Calculated properties

With r²SCAN+rVV10, we obtain for a (110)-oriented surface of Al$_{5}$Ni$_{4}$Ru [P4/mmm, #123] (t$_{film}$ = 6.2 Å) a computed band gap of 0.00 eV.
Calculations on a neutral Al-on-Ga antisite (site 2 of 5) in Ga5Al3Se4S4 [P3m1] (48-atom cell, from the pure elements) with HSE06+D3(BJ) (remark: doubtful: it includes the strain energy of another functional's geometry) yield a formation enthalpy of -0.27 eV.
With HSE06 hybrid DFT, we obtain for a (010) thin film of In$_{3}$MgSn$_{2}$ (film thickness ~14 Å, plane indexed on the ordered lattice, Ga replacing the outermost Sn atoms) a computed band gap of 0.00 eV.
Calculations on a (10$\bar{1}$0)-oriented surface of B$_{6}$HfSc$_{2}$ [P6/mmm, #191] (t$_{film}$ = 9.4 Å) with HSE12 yield a computed band gap of 0.00 eV.
Calculations on a (11$\bar{2}$0)-oriented surface of hcp nickel [P6$_{3}$/mmc, #194] (t$_{film}$ = 7.3 Å) with DFT (PBEsol) yield a vacuum work function of 4.59 eV. As measured, Ni (Fm-3m) has a work function of 5.35 eV.
With r2SCAN meta-GGA, we obtain for the (001) surface of aragonite CaCO3 [Pnma] (11.9 Å film) a computed band gap of 4.82 eV.
With r²SCAN+rVV10+SOC, we obtain for a (100)-oriented surface of Mo$_{2}$V$_{3}$W$_{3}$ [Immm, #71] (t$_{film}$ = 7.7 Å) a vacuum work function of 4.13 eV.
With DFT (PBEsol), we obtain for a (101)-oriented surface of Pd$_{4}$Si [P4/nbm, #125] (t$_{film}$ = 9.1 Å) a surface formation energy of 1.70 J/m².
With HSEsol, we obtain for neutral $\mathrm{La_{Al}}$ (4-fold site) in Al$_{3}$AuLa$_{2}$Zn$_{4}$ [P$\bar{4}$m2, #115] (30 atoms per supercell) a D(E) averaged from about 0.4 eV below to about 0.4 eV above E$_{F}$ of 0.337 states/eV per atom.
Calculations on O$_{2}$RbSc [I$\bar{4}$2d, #122] with HSE06 hybrid DFT yield a computed band gap of 4.99 eV.
With DFT (PBEsol), we obtain for $\mathrm{Sn_{Mg}}$ in BaCa$_{4}$Mg [P4/mmm, #123] (substituted fraction x = 1/4) a substitution energy E$_{sub}$ of -1.54 eV.
Calculations on P substituting for S (site 3 of 5) in Sn4S5SeTe2 [Pm] (1 in 10) with HISS yield a D(E) averaged from about 0.4 eV below to about 0.4 eV above E$_{F}$ of 0.122 states/eV per atom.
With r²SCAN+D3(BJ)-ATM, we obtain for PtCu3 [C2/m] a D(E) averaged from about 0.4 eV below to about 0.4 eV above E$_{F}$ of 0.299 states/eV per atom.
With HSE06 hybrid DFT, we obtain for a (100)-oriented surface of ClNaO$_{2}$ [C2/c, #15] (t$_{film}$ = 11.6 Å) a computed band gap of 4.62 eV.
Calculations on a (010)-oriented surface of O$_{7}$Sc$_{2}$V$_{2}$ [C2/m, #12] (t$_{film}$ = 8.9 Å) with HSE06 hybrid DFT yield a VBM depth below vacuum of 4.68 eV.
Calculations on Y3CBi [P63/mmc] with HSE06 hybrid DFT (remark: doubtful: it includes the strain energy of another functional's geometry) yield a heat of formation of -0.65 eV atom⁻¹.
With vdW-DF3-opt2, we obtain for a (110)-oriented surface of In$_{3}$PtY$_{4}$ [P4/mmm, #123] (t$_{film}$ = 12.5 Å) a D(E) averaged from about 0.2 eV below to about 0.2 eV above E$_{F}$ of 0.759 states/eV per atom.
Calculations on a (11$\bar{2}$0)-oriented surface of CdS$_{2}$SeZn$_{2}$ [R3m, #160] (t$_{film}$ = 3.9 Å) with DFT-LDA yield a computed band gap of 2.50 eV.
With DFT (PBEsol), we obtain for a (100) thin film of Al$_{8}$Ru (roughly 13 Å in thickness, corresponding to a {110} face of the cubic parent) a lattice parameter a of 3.916 Å, a lattice parameter b of 8.386 Å, an average nearest-neighbor distance ⟨d$_{NN}$⟩ of 2.684 Å and an out-of-plane distance between the outermost atoms of 11.10 Å.
With r2SCAN meta-GGA, we obtain for neutral $\mathrm{Ti_{Hf}}$ (site 1 of 2) in Hf$_{2}$O$_{9}$Pb$_{3}$Ti [P3m1, #156] (30 atoms per supercell) a mean radial shift ⟨Δr⟩ of the defect's first neighbours (negative if inward) of -0.066 Å and a largest atomic shift in the host crystal of 0.110 Å.
With HSE06 hybrid DFT, we obtain for a (010)-oriented surface of Cd$_{2}$Cs$_{2}$Po$_{2}$S [C2/m, #12] (t$_{film}$ = 7.1 Å) a surface formation energy of 0.25 J/m².
With DFT-LDA, we obtain for ordered ZrS$_{1.5}$Se$_{0.5}$ [Pmn2$_{1}$, #31] a hole eff. mass (directional harmonic avg.) of 0.308 m_0.
With HSE06 hybrid DFT, we obtain for a (001)-oriented surface of NiRu$_{6}$Ta$_{5}$ [Immm, #71] (t$_{film}$ = 19.1 Å) a D(E) averaged from about 0.2 eV below to about 0.2 eV above E$_{F}$ of 0.369 states/eV per atom.
Calculations on Se substituting for N (site 1 of 7) in ZrTi5NbN7 [Cm] (1 in 21) with r2SCAN meta-GGA yield a lattice parameter a of 10.26 Å, a lattice parameter b of 3.087 Å, a unit cell dimension c of 9.258 Å, an avg. dopant–NN distance (6 neighbors) of 2.420 Å and a lattice volume change on a per-atom basis of 3.548 %.
With vdW-DF, we obtain for a (10$\bar{1}$0)-oriented surface of IrLa$_{2}$ [P$\bar{3}$m1, #164] (t$_{film}$ = 10.9 Å) a D(E) averaged from about 0.2 eV below to about 0.2 eV above E$_{F}$ of 1.056 states/eV per atom.
With DFT-LDA, we obtain for Br substituting for S (site 2 of 7) in Ta3WS7Se [Cm] (1 in 21) a D(E) averaged from about 0.4 eV below to about 0.4 eV above E$_{F}$ of 0.484 states/eV per atom.
With r²SCAN+rVV10, we obtain for a (110)-oriented surface of Cd$_{2}$MgSe$_{3}$ [C2/m, #12] (t$_{film}$ = 11.2 Å) a computed band gap of 1.26 eV.
With DFT-LDA, we obtain for β-Cl$_{3}$CrRb (remark: not the ground state; doubtful: it includes the strain energy of another functional's geometry) a heat of formation of -1.53 eV atom⁻¹.
Calculations on $\mathrm{Ir_{Sr}}$ in Cu$_{2}$O$_{2}$Sr [I4$_{1}$/amd, #141] (10% Ir substitution) with HSE06 hybrid DFT (remark: doubtful) yield a computed largest E$_{g}$ near the Fermi energy of 1.215 eV. In the lab, undoped Cu2O2Sr (I41/amd) shows a band gap of 3.3 eV.
Calculations on the (001) surface of IrSnSe [P21/c] (8.9 Å film) with mTASK yield a vacuum work function of 4.46 eV.
Calculations on a (010)-oriented surface of diaspore-type GaHO$_{2}$ (t$_{film}$ = 4.5 Å) with HSE12 yield an electron affinity (EA) of 4.88 eV.
Calculations on a (11$\bar{2}$0)-oriented surface of ordered Cd$_{0.6}$Hg$_{0.4}$Se [R3m, #160] (t$_{film}$ = 6.5 Å) with HSEsol yield a computed band gap of 1.83 eV.